First-principles data

At the HISS level, Zn3Hf2(001) surface (space group Cmcm, no. 63) (8.4 Å thin film) shows an electron work function of 4.43 eV.
According to hybrid DFT (HSE06), the (100) surface of Sc3NiC4 (space group Immm) (5.1 Å film) (remark: doubtful: it includes the strain energy of another functional's geometry) has a γ_surf of 2.24 J m-2.
At the WC level, a (110) film of MgIrZn (about 9 Å thick, with Cd for the outermost Mg) shows an electron work function of 4.68 eV.
At the DFT (r2SCAN) level, AgK2Br5 (space group I4mm, no. 107) (remark: doubtful) shows a me* of 0.41 m₀.
At the DFT (r2SCAN) level, Nb2TaGe2 (space group P4/mbm, no. 127) shows a V/N of 16.6 A^3/atom.
At the HISS level, filled skutterudite Pt4SrGe12 shows a DOS within ~0.4 eV of EF of 0.406 states/eV per atom.
According to DFT (r2SCAN), the (110) surface of Al2CO (aluminum monoxycarbide) (space group I-42d, no. 122) (6.2 Å thin film) has a γ_surf of 1.84 J m-2.
At the hybrid DFT (HSE06) level, Ga3Zn2Ca (space group P6/mmm, no. 191) shows a DOS within ~0.4 eV of EF of 0.295 states/eV per atom.
According to DFT (r2SCAN), a thin (101)-oriented layer of Ti4SiBi2 (ca. 9 Å thick, in the ordered crystal's own setting, outermost Ti sites occupied by Zr) has a computed band gap of 0.00 eV.
According to DFT (PBEsol), rutile VO2 (space group P42/mnm) has a DOS within ~0.4 eV of EF of 0.545 states/eV per atom, a spin polarization around the Fermi energy of 68.46 % and a largest on-site spin moment of 0.860 μ_B.
At the hybrid DFT (HSE06) level, Na4H8InBO8Cl2 (space group P-4m2, no. 115) shows a calculated density of 2.467 g/cm3, a mean nearest-neighbor separation of 1.379 Å, a lattice constant a of 7.549 Å, a cell parameter along the c axis of 5.015 Å, an average distance between B and its 4 nearest neighbours of 1.480 Å and an average distance between In and its 4 nearest neighbours of 2.049 Å.
According to DFT (r2SCAN), Al9Nb2Ta (space group C2/m, no. 12) has a V/N of 15.7 A^3/atom.
At the hybrid DFT (HSE06) level, K3BP2(110) surface (space group C2/c, no. 15) (18.5 Å thin film) shows a mean nearest-neighbor separation of 2.449 Å, a geometric slab thickness excluding atomic radii of 16.89 Å and a minimum atomic pair distance r_min of 1.762 Å.
At the HSE12 level, a Fe_Pt^× center in PtFeZr2Sb2 (space group I-42d, no. 122) (supercell size: 24 atoms) (remark: doubtful: the moment doesn't fit the electron count, so bands are partly filled on this k-mesh) shows a computed occupied-unoccupied gap of 0.000 eV, a total spin moment per cell of 2.5 μ_B and a largest on-site spin moment of 2.411 μ_B.
According to HISS, the (100) surface of CaRuGa2 (space group Pnma) (11.0 Å film) has a computed band gap of 0.00 eV.
At the hybrid DFT (HSE06) level, CsHO(110) surface (space group Pnma, no. 62) (9.2 Å thin film) shows an electron affinity χ of 0.67 eV.
At the hybrid DFT (HSE06) level, an Au_Hg center (10-fold site) in InHg10Ba3 (space group C2/m, no. 12) (substitution level 1/20) shows a substitution energy E_sub of -0.06 eV.
At the DFT (r2SCAN) level, a Ga_Au center (site 2 of 3) in Sn3InAu4Sr2 (space group C222, no. 21) (substitution level 1/12) shows a DOS within ~0.4 eV of EF of 0.355 states/eV per atom.
At the DFT (PBEsol) level, GaCoRuV(110) surface (space group P4mm, no. 99) (8.4 Å thin film) shows an electron work function of 4.80 eV.
At the r²SCAN+SOC level, Bi substituting for Si (site 7 of 7) in Sn8Si7C (space group P1) (1 in 14) shows a DOS within ~0.4 eV of EF of 0.167 states/eV per atom.
At the vdW-DF3-opt2 level, ScZr2Ni2 (space group P4/mbm) shows a DOS within ~0.2 eV of EF of 1.002 states/eV per atom.
At the DFT (r2SCAN) level, Y substituting for Ca in CaSnO3 (space group R-3) (1 in 8) shows a lattice constant a of 5.544 Å, a cell parameter along the c axis of 15.21 Å, an avg. dopant–NN distance (6 neighbors) of 2.306 Å and a relative change in mean atomic volume of 0.912 %.
At the PBEsol+SOC level, a V_Mn^× center in Al2Mn2YC (space group P4/mmm, no. 123) (supercell size: 24 atoms) shows a DOS within ~0.4 eV of EF of 0.595 states/eV per atom, a total spin moment per cell of 7.724 μ_B, a largest on-site spin moment of 1.898 μ_B and a maximum absolute local orbital moment of 0.027 μ_B.
According to SevenNet-l3i5 (machine-learned potential), Cu4NiIr (space group P4/mmm, no. 123) has a B0 of 178 GPa.
According to DFT (LDA), a V_Sb^× center (site 2 of 3) in Al6Ga2As5Sb3 (space group Cm, no. 8) (48-atom cell, μi = μi(pure element)) (remark: doubtful: it includes the strain energy of another functional's geometry) has a formation enthalpy of 2.79 eV.
At the r²SCAN+rVV10 level, a Pt_Zn center in zinc-blende ZnO (substitution level 1/16) shows a largest on-site spin moment of 1.117 μ_B.
According to mBEEF, a neutral Se-on-Te antisite in Zn4S2SeTe (space group Pmm2) (32-atom cell, from the pure elements) (remark: doubtful: it includes the strain energy of another functional's geometry) has a formation enthalpy of -0.73 eV.
According to r²SCAN+rVV10, LuNaO2(10-10) surface (space group R-3m, no. 166) (4.8 Å thin film) has a γ_surf of 2.21 J m-2.
At the DFT (r2SCAN) level, a Hf_Nb center in Al3Pd2Nb (space group P4/mmm, no. 123) (substitution level 1/4) shows a lattice constant a of 2.970 Å, a cell parameter along the c axis of 10.31 Å, an avg. dopant–NN distance (12 neighbors) of 2.934 Å and a relative change in mean atomic volume of 0.975 %.
According to DFT (r2SCAN), a V_Au^× center in AuTi3H3 (space group Pm-3n, no. 223) (supercell size: 28 atoms) has a mean outward relaxation of the nearest neighbours around the defect of -0.051 Å and a largest atomic shift in the host crystal of 0.293 Å.
At the DFT (PBEsol) level, FeGa3 (iron trigallide) (space group P4_2/mnm, no. 136) shows a computed largest eigenvalue gap in the neighborhood of the Fermi level of 0.370 eV and a computed occupied-unoccupied gap of 0.370 eV.
According to HSEsol, an Au_Mg center (site 2 of 2) in clinoenstatite-type magnesium metagermanate (with 25% gold) has a computed largest eigenvalue gap in the neighborhood of the Fermi level of 1.908 eV, a computed occupied-unoccupied gap of 1.908 eV, a total spin moment per cell of 1 μ_B and a largest on-site spin moment of 0.588 μ_B. When undoped MgGeO3 (Pbca) is measured, the optical gap is 5.68 eV (polycrystal, 295 K, diffuse reflectance).